Compound & Symmetry & Case & Theory & Remark & Result & experiment \\
\hline
ordered Hf$_{0.5}$Ti$_{0.5}$Ge & Pmmn & - & DFT-PBEsol & - & lattice constant a 3.769 Å; lattice constant b 7.474 Å; lattice constant c 4.801 Å; density 9.124 g/cm³; mean distance to the nearest neighbour 2.641 Å & - \\
CrNiSm$_{3}$O$_{8}$ & P$\bar{1}$ & - & PBE+U & - & lattice constant a 5.681 Å; lattice constant b 7.037 Å; lattice constant c 8.976 Å & - \\
Ti$_{3}$TaSe$_{8}$ & P$\bar{3}$m1 & (0001)-plane biaxial strain: +1.2% & PBE+D3(BJ) & - & lattice constant a 3.514 Å; lattice constant c 23.55 Å; density 6.303 g/cm³; mean distance to the nearest neighbour 2.562 Å; shortest distance from Ta to its first shell of neighbours 2.608 Å; longest distance from Ta to its first shell of neighbours 2.608 Å & - \\
SnSi3Ge4 & Amm2 & -1% biaxial strain in the (010) plane & DFT-PBE & - & lattice constant a 4.023 Å; lattice constant b 8.187 Å; lattice constant c 11.40 Å; density 4.364 g/cm³; mean distance to the nearest neighbour 2.443 Å; shortest distance from Ge to its first shell of neighbours 2.398 Å & - \\
YNi4Si2 & P42/mnm & - & DFT-PBE & - & lattice constant a 7.211 Å; lattice constant c 3.623 Å & - \\
Al3P2As & P3m1 & +2.4% biaxial strain in the (0001) plane & DFT-PBE & - & lattice constant a 4.040 Å; lattice constant c 9.554 Å; density 2.678 g/cm³; mean distance to the nearest neighbour 2.412 Å; shortest distance from As to its first shell of neighbours 2.478 Å; longest distance from As to its first shell of neighbours 2.479 Å & - \\
MoNbZrN$_{3}$ & P2$_{1}$/m & +2% uniaxial strain parallel to [001] & DFT-PBEsol & - & lattice constant a 5.136 Å; lattice constant b 5.502 Å; lattice constant c 5.259 Å; density 8.344 g/cm³; mean distance to the nearest neighbour 2.177 Å; shortest distance from N to its first shell of neighbours 2.154 Å & - \\
La2FeAlO6 & R-3 & +0.75% biaxial strain in the (0001) plane & DFT-PBE & not the ground state & lattice constant a 5.578 Å; lattice constant c 13.30 Å; density 6.345 g/cm³; mean distance to the nearest neighbour 2.044 Å; shortest distance from Al to its first shell of neighbours 1.932 Å; longest distance from Al to its first shell of neighbours 1.932 Å & - \\
Ti$_{2}$Zr$_{2}$HfN$_{5}$ & R3m & (0001)-plane biaxial strain: -0.75% & DFT-PBEsol & - & lattice constant a 3.096 Å; lattice constant c 38.43 Å; density 8.225 g/cm³; mean distance to the nearest neighbour 2.183 Å; shortest distance from N to its first shell of neighbours 2.131 Å; longest distance from N to its first shell of neighbours 2.273 Å & - \\
TiSi & Cmmm & pressure: 5 GPa & DFT-PBEsol & - & lattice constant a 3.598 Å; lattice constant b 4.032 Å; lattice constant c 3.761 Å; density 4.623 g/cm³; mean distance to the nearest neighbour 2.602 Å; shortest distance from Si to its first shell of neighbours 2.602 Å & TiSi (yeite, FeB type, Pnma) at ambient pressure: density = 4.24 g/cm³ (single crystal, calculated from EBSD cell and empirical formula) \\
Sn$_{2}$ZrBa$_{3}$O$_{9}$ & Cmmm & (001)-plane biaxial strain: -0.75% & DFT-PBE & - & lattice constant a 5.889 Å; lattice constant b 17.67 Å; lattice constant c 4.238 Å; density 6.662 g/cm³; mean distance to the nearest neighbour 2.254 Å; shortest distance from Ba to its first shell of neighbours 2.916 Å & - \\
SnSiGe2 & P3m1 & +1.5% uniaxial strain along [11-20] & DFT (LDA) & - & lattice constant a 4.082 Å; lattice constant c 6.727 Å; density 4.946 g/cm³; mean distance to the nearest neighbour 2.456 Å; shortest distance from Si to its first shell of neighbours 2.401 Å; longest distance from Si to its first shell of neighbours 2.544 Å & - \\
ZrS2 & P-3m1 & at 3 GPa & PBE+D3(BJ) & - & lattice constant a 3.581 Å; lattice constant c 5.490 Å; density 4.232 g/cm³; mean distance to the nearest neighbour 2.536 Å; mean distance from the S site to its 3 nearest neighbours 2.536 Å & ZrS2 (hexagonal, P-3m1) at ambient pressure: density = 3.87 g/cm³; ZrS2 (octahedral coordination, P-3m1) at ambient pressure: a = 3.662, c = 5.813 Å \\
SnAg$_{2}$BaSe$_{4}$ & I222 & - & DFT-PBE & - & lattice constant a 7.149 Å; lattice constant b 7.715 Å; lattice constant c 8.588 Å; density 5.522 g/cm³; mean distance to the nearest neighbour 2.682 Å & a = 7.116, b = 7.499, c = 8.337 Å (on the paper's own axes), density = 5.941 g/cm³ (orthorhombic, X-ray density) \\
NiSb$_{2}$VO$_{6}$ & P2$_{1}$/c & - & PBE+U & - & lattice constant a 5.403 Å; lattice constant b 5.827 Å; lattice constant c 9.564 Å; β of the conventional cell 122.6 ° & - \\
ordered Ge$_{1.5}$Si$_{1.5}$N$_{4}$ & Imm2 & (001)-plane biaxial strain: +1% & DFT-PBE & - & lattice constant a 5.736 Å; lattice constant b 5.760 Å; lattice constant c 7.990 Å; density 5.210 g/cm³; mean distance to the nearest neighbour 1.876 Å; shortest distance from Ge to its first shell of neighbours 1.877 Å & - \\
thortveitite-type In$_{2}$Si$_{2}$O$_{7}$ & - & (100)-plane biaxial strain: -1.5% & DFT (LDA) & - & lattice constant a 6.641 Å; lattice constant b 8.431 Å; lattice constant c 4.634 Å; density 5.203 g/cm³; mean distance to the nearest neighbour 1.711 Å; shortest distance from In to its first shell of neighbours 2.089 Å & In2Si2O7 (C2/m): a = 6.626, b = 8.604, c = 4.707 Å (single crystal, 300 K, single-crystal X-ray diffraction, on the paper's own axes); unstrained In2Si2O7 (C2/m): density = 5.112 g/cm³ \\
FeNi$_{3}$ & Pmmn & (001)-plane biaxial strain: +2% & DFT-PBE & - & lattice constant a 4.139 Å; lattice constant b 5.126 Å; lattice constant c 4.282 Å; density 8.476 g/cm³; mean distance to the nearest neighbour 2.488 Å; shortest distance from Ni to its first shell of neighbours 2.488 Å & - \\
VNbTaN$_{3}$ & P$\bar{6}$ & (11$\bar{2}$0)-plane biaxial strain: +1% & DFT-PBEsol & - & lattice constant a 5.114 Å; lattice constant c 2.841 Å; density 9.547 g/cm³; mean distance to the nearest neighbour 2.045 Å; shortest distance from V to its first shell of neighbours 2.074 Å; longest distance from V to its first shell of neighbours 2.086 Å & - \\
PdLi$_{2}$O$_{2}$ & Immm & -0.75% uniaxial strain parallel to [010] & DFT-PBEsol & - & lattice constant a 2.989 Å; lattice constant b 3.748 Å; lattice constant c 9.099 Å; density 4.962 g/cm³; mean distance to the nearest neighbour 1.942 Å; shortest distance from Li to its first shell of neighbours 1.921 Å & PdLi2O2 (Immm): a = 2.975, b = 3.74, c = 9.354 Å (diffraction, on the paper's own axes); unstrained PdLi2O2 (Li2CuO2 type, Immm): density = 4.85 g/cm³ (single crystal, X-ray density, single-crystal X-ray diffraction) \\
Mn$_{2}$RbCsO$_{3}$ & Pnma & - & PBE+U & - & lattice constant a 12.15 Å; lattice constant b 6.429 Å; lattice constant c 8.757 Å & - \\
ScCu2InO4 & C2/m & - & DFT (LDA) & - & lattice constant a 11.48 Å; lattice constant b 3.223 Å; lattice constant c 5.609 Å; density 5.691 g/cm³; mean distance to the nearest neighbour 1.881 Å; β of the conventional cell 99.48 ° & - \\
rhombohedral GeTe & - & - & DFT-PBE & - & lattice constant a 4.219 Å; lattice constant c 10.86 Å; density 5.957 g/cm³; mean distance to the nearest neighbour 2.847 Å; shortest distance from Ge to another atom 2.847 Å & a = 4.164, c = 10.69 Å (rhombohedral, 298 K, hexagonal axes), density = 6.14 g/cm³ \\
In2GaAs3 & I-4m2 & - & DFT-PBE & - & lattice constant a 4.269 Å; lattice constant c 18.14 Å; density 5.266 g/cm³; mean distance to the nearest neighbour 2.596 Å; shortest distance from In to its first shell of neighbours 2.653 Å; longest distance from In to its first shell of neighbours 2.659 Å & - \\
Ti$_{3}$Bi$_{4}$O$_{12}$ & C2/m & (001)-plane biaxial strain: -0.8% & DFT-PBE & - & lattice constant a 5.504 Å; lattice constant b 5.405 Å; lattice constant c 17.11 Å; density 7.692 g/cm³; mean distance to the nearest neighbour 2.000 Å; shortest distance from O to its first shell of neighbours 1.790 Å & unstrained Ti3Bi4O12 (phase not stated): density = 7.85 g/cm³ (298 K, orthorhombic crystals) \\
GaIn$_{3}$Te$_{2}$S$_{2}$ & P3m1 & - & r2SCAN+D3(BJ) & - & lattice constant a 4.034 Å; lattice constant c 16.87 Å; density 5.123 g/cm³; mean distance to the nearest neighbour 2.637 Å; shortest distance from In to its first shell of neighbours 2.566 Å; longest distance from In to its first shell of neighbours 2.781 Å & - \\
Li2Al2SiGe3O12 & P1 & -1.6% uniaxial strain along [100] & DFT-PBE & - & lattice constant a 5.349 Å; lattice constant b 6.552 Å; lattice constant c 6.611 Å; density 3.917 g/cm³; mean distance to the nearest neighbour 1.764 Å; shortest distance from Ge to its first shell of neighbours 1.713 Å & - \\
FeB4 & Pnnm & - & DFT-PBEsol & - & lattice constant a 4.469 Å; lattice constant b 5.266 Å; lattice constant c 2.990 Å; density 4.676 g/cm³; mean distance to the nearest neighbour 1.759 Å; shortest distance from Fe to its first shell of neighbours 1.991 Å & a = 4.579, b = 5.298, c = 2.999 Å (orthorhombic Pnnm, single crystal X-ray diffraction, on the paper's own axes) \\
ordered GeS$_{0.5}$Se$_{0.5}$ & - & freestanding sheet, uniaxial strain of +4% parallel to the shortest primitive vector & DFT-PBEsol & - & lattice constant a 4.002 Å; lattice constant b 3.928 Å; mean distance to the nearest neighbour 2.431 Å; height between the outermost atoms 2.494 Å; shortest distance from Se to its first shell of neighbours 2.502 Å; longest distance from Se to its first shell of neighbours 2.690 Å & - \\
Se & C2/m & - & DFT-r2SCAN & - & lattice constant a 6.947 Å; lattice constant b 3.815 Å; lattice constant c 5.199 Å; density 5.716 g/cm³; mean distance to the nearest neighbour 2.641 Å; β of the conventional cell 92.61 ° & Se (hexagonal (metallic), P3121): density = 4.79 g/cm³ \\
NaAuC2N2 & R-3 & -0.5% biaxial strain in the (0001) plane & DFT-r2SCAN & - & lattice constant a 6.444 Å; lattice constant c 25.63 Å; density 4.411 g/cm³; mean distance to the nearest neighbour 1.523 Å; shortest distance from C to its first shell of neighbours 1.168 Å; longest distance from C to its first shell of neighbours 1.168 Å & - \\
ordered W$_{0.25}$Mo$_{0.75}$N & P2/m & (010)-plane biaxial strain: +2.4% & DFT-r2SCAN & - & lattice constant a 5.044 Å; lattice constant b 2.800 Å; lattice constant c 5.833 Å; density 10.64 g/cm³; mean distance to the nearest neighbour 2.193 Å; shortest distance from Mo to its first shell of neighbours 2.200 Å & - \\